First-principles data

When iron niobium fluoride (FeNbF$_6$) (Fm$\bar{3}$m, No. 225) (spins ferromagnetic) is calculated with GGA-PBEsol, the cell volume per atom is 15.9 Å^3/atom. Measurements on FeNbF6 (R-3) find a volume of 14.92 Å³/atom (diffraction).